When D022 NbPd3 (under biaxial strain of -1.5% in the (110) plane) is calculated with r2SCAN-L, the density of states N(E) averaged over approximately EF ± 0.2 eV is 0.500 states/eV per atom, the average vF is 4.414 10⁵ m/s, the energy relative to the unstrained structure is 8.087 meV/atom and the average in-plane stress (σxx + σyy)/2 (tensile > 0) is -5.578 GPa.
We ran HISS+SOC on ordered In0.75Ga0.25P (No. 156) and found that its calculated Eg is 1.67 eV. Experimentally, In0.75Ga0.25P (P63mc) has a band gap of 1.6 eV (nanostructure, 10 K, photoluminescence assigned to band-to-band emission).